Task: estimate the r2SCAN+rVV10 result for magnesium iron nickel oxide (Mg$_5$FeNi$_2$O$_8$) (P4/mmm) (remark: not the ground state).
Answer: volume per atom 9 Å³ per atom

Task: estimate the DFT (r2SCAN) result for manganese aluminum lead oxide (MnAl$_2$PbO$_6$) (R3) (remark: not the ground state).
Answer: magnetic moment 0.3 μ_B/atom

Task: estimate the DFT (PBEsol) result for MnNiSn4 (P4/mmm) (remark: not the ground state).
Answer: enthalpy of formation 0.0 eV/atom

Task: estimate the hybrid DFT (HSE06) result for titanium manganese telluride (TiMnTe$_4$) (P$\bar{3}$m1) (biaxial ε$_∥$ = +1.5%, (0001) plane).
Answer: maximum local spin moment 3.832 μ_B

Task: estimate the TM result for nickel indium telluride (Ni$_3$In$_2$Te$_2$) (C2/m) (ε$_{biax}$ = +1.5% in the (100) plane, all other strains zero).
Answer: density of states N(E) averaged over approximately E$_F$ ± 0.2 eV 0.503 states/eV per atom

Task: estimate the MACE-MPA-0 (machine-learned potential) result for niobium silicide (Nb$_8$Si) (I4/mmm) (remark: doubtful: the cell is unstable against strain in DFT).
Answer: K$_0$ 179 GPa

Task: estimate the r2SCAN+rVV10 result for β-SnSe (Cmcm) (under uniaxial strain of +2% in the [001] direction).
Answer: electron effective mass 0.20 m0

Q: What does DFT (PBEsol) give for Li2Ga2SiS6 (Cc)?
A: The electron effective mass is 0.43 m0.

Task: estimate the DFT (PBEsol) result for Sr$_6$SnSiO$_2$ (P4/mmm).
Answer: volume per atom 26 Å³ per atom

Task: estimate the MEAM (force field) result for Pt$_5$Cu intermetallic (P$\bar{6}$2m).
Answer: Voigt–Reuss–Hill shear modulus 64.05 GPa, VRH-averaged elastic modulus E 177.2 GPa, single-crystal elastic constant C11 352.2 GPa, single-crystal elastic constant C12 216.3 GPa, single-crystal elastic constant C13 196.7 GPa and single-crystal elastic constant C33 346.2 GPa

Q: What does PET-OMat-S (machine-learned potential) give for MgCd2Zn3Te6 (Cm)?
A: The softest optical mode frequency at q = 0 (negative if unstable) is 31.98 cm^-1.

As measured, FeGa (R-3m) has a volume of 13.33 Å³/atom (diffraction).
Q: What does SevenNet-0 (machine-learned potential) give for FeGa intermetallic (Pm$\bar{3}$m)?
A: The volume per atom is 12 Å³ per atom.

Task: estimate the PET-MAD-S 1.6 (machine-learned potential) result for PdSi2 (I4/mmm) (remark: doubtful: it relaxed to a cell whose proportions differ from the given one's by over 8%).
Answer: softest optical mode frequency at q = 0 (negative if unstable) 150.8 cm^-1

Task: estimate the DFT-LDA result for rubidium mercury tin selenide (Rb$_2$HgSnSe$_4$) (I$\bar{4}$2m) (remark: doubtful).
Answer: electron effective mass 0.21 m0

Task: estimate the MACE-MPA-0 (machine-learned potential) result for Ag$_2$CuAl$_4$ intermetallic (R3m) (biaxial ε$_∥$ = -3%, (0001) plane).
Answer: strain energy 13.97 meV atom⁻¹ and average in-plane stress (σ$_{xx}$ + σ$_{yy}$)/2 (tensile > 0) -5.133 GPa

Task: estimate the AM05 result for Bi2Al3P3S3 (Pmm2).
Answer: calculated bandgap 0.0 eV

Q: What does r2SCAN+D3(BJ) give for calcium copper oxide (CaCuO$_2$) (Cmmm) (under uniaxial strain of +1.5% in the [001] direction)?
A: The density of states N(E) averaged over approximately E$_F$ ± 0.2 eV is 0.272 states/eV per atom.

Task: estimate the hybrid DFT (HSE06) result for Al$_4$CO$_4$ (Cmc2$_1$) (ε$_{biax}$ = +2% in the (001) plane, all other strains zero).
Answer: calculated bandgap 5.0 eV

Task: estimate the OFR2 result for L12 Fe3Ga (Pm-3m) (+1% uniaxial strain along [110]).
Answer: calculated bandgap 0.0 eV

Q: What does DFT (PBEsol) give for calcium bismuth oxide (Ca$_4$Bi$_2$O) (I4/mmm) (biaxial ε$_∥$ = +3%, (100) plane)?
A: The hole conductivity effective mass (directional harmonic mean) is 0.166 m0, the strain energy is 13.59 meV atom⁻¹ and the average in-plane stress (σ$_{xx}$ + σ$_{yy}$)/2 (tensile > 0) is 2.778 GPa.

Q: What does hybrid DFT (HSE06) give for CrAsSe (Pca2$_1$) (moments aligned in the same direction)?
A: The maximum local spin moment is 3.137 μ_B.

Q: What does DFT (r2SCAN) give for Sc5SeS4 (Immm) (-0.5% uniaxial strain along [100])?
A: The calculated bandgap is 0.0 eV.

Q: What does HISS give for YInPt2O7 (Imma)?
A: The calculated bandgap is 4.6 eV.

Q: What does MACE-MPA-0 (machine-learned potential) give for Sc$_3$AlSe$_3$S$_3$ (R3)?
A: The single-crystal elastic constant C44 is 38.48 GPa, the Poisson's ratio (Voigt–Reuss–Hill average) is 0.297, the polycrystalline longitudinal sound velocity is 5.591 km/s, the polycrystalline transverse sound velocity is 3.004 km/s and the Debye temperature from elastic constants is 357.1 K.